First-principles data

* tetragonal magnesium iron gallium oxide (MgFeGaO4) (#91): r2SCAN+U site magnetic moment (max.) 4.00 Bohr magnetons, saturation magnetic polarisation Js 0.00 T, energy change from FM to the most stable non-FM ordering -8 meV per magnetic atom
* cubic magnesium gallium oxide (Mg6GaO8) (#225): r2SCAN site magnetic moment (max.) 0.16 Bohr magnetons, saturation magnetic polarisation Js 0.08 T, absolute value of the spin polarization at EF 100 %
* monoclinic lithium gadolinium ruthenium oxide (LiGd2RuO6) (#14): r2SCAN site magnetic moment (max.) 6.85 Bohr magnetons, saturation magnetic polarisation Js 0.00 T, energy change from FM to the most stable non-FM ordering -14 meV per magnetic atom
* trigonal BaRuTeO6 (#149): r2SCAN (remark: the magnetic order is undecided) site magnetic moment (max.) 1.16 Bohr magnetons, saturation magnetic polarisation Js 0.00 T, energy change from FM to the most stable non-FM ordering -1 meV per magnetic atom
* CeRu2Ge2 (I4/mmm): r2SCAN site magnetic moment (max.) 0.90 Bohr magnetons, saturation magnetic polarisation Js 0.12 T, absolute value of the spin polarization at EF 32 %, energy change from FM to the most stable non-FM ordering 12 meV per magnetic atom; vs experiment: ordered moment = 1.98 μB (for Ce, at 1.5 K, by neutron diffraction, on a polycrystal), saturation moment per atom = 0.38 μB (ThCr2Si2 type, spontaneous moment, approximate)
* rhombohedral ThHf2Fe9 intermetallic (#166): r2SCAN site magnetic moment (max.) 2.62 Bohr magnetons, saturation magnetic polarisation Js 1.21 T, absolute value of the spin polarization at EF 27 %, energy change from FM to the most stable non-FM ordering 97 meV per magnetic atom
* orthorhombic NiSO4 (#62): r2SCAN+U site magnetic moment (max.) 1.72 Bohr magnetons, saturation magnetic polarisation Js 0.00 T, energy change from FM to the most stable non-FM ordering -7 meV per magnetic atom; vs experiment: NiSO4 (orthorhombic, Cmcm): ordered moment = 2.1 μB (for Ni, 4.2 K)
* monoclinic iron titanium oxide (Fe2TiO5) (#15): r2SCAN site magnetic moment (max.) 3.68 Bohr magnetons, saturation magnetic polarisation Js 0.00 T, energy change from FM to the most stable non-FM ordering -237 meV per magnetic atom
* orthorhombic radium manganese titanium oxide (Ra2MnTiO5) (#46): r2SCAN+U site magnetic moment (max.) 3.74 Bohr magnetons, saturation magnetic polarisation Js 0.00 T, energy change from FM to the most stable non-FM ordering -96 meV per magnetic atom
* Heusler Ir2MnGa: r2SCAN site magnetic moment (max.) 3.74 Bohr magnetons, saturation magnetic polarisation Js 0.00 T, absolute value of the spin polarization at EF 0.00 %, energy change from FM to the most stable non-FM ordering -40 meV per magnetic atom
* orthorhombic HoFeRu intermetallic (#74): r2SCAN (remark: 4f moments left out) site magnetic moment (max.) 2.81 Bohr magnetons, saturation magnetic polarisation Js 0.63 T, absolute value of the spin polarization at EF 9 %, energy change from FM to the most stable non-FM ordering 13 meV per magnetic atom
* tetragonal manganese cobalt silicide (MnCoSi4) (#87): r2SCAN site magnetic moment (max.) 3.06 Bohr magnetons, saturation magnetic polarisation Js 0.13 T, absolute value of the spin polarization at EF 11 %, energy change from FM to the most stable non-FM ordering -19 meV per magnetic atom